Crystal & Space group & System & Theory & Volume [Å³/atom] & measured \\
\hline
Fe-Co-Cd compound Fe$_{14}$CoCd & Cmmm & +2.4% (001) biaxial strain & DFT-PBEsol & 11.8 & - \\
HfSiO4 & F-43m & +2.4% uniaxial strain along [110] & AM05 & 23.2 & unstrained HfSiO4 (I41/amd): volume 10.73 Å³/atom (diffraction) \\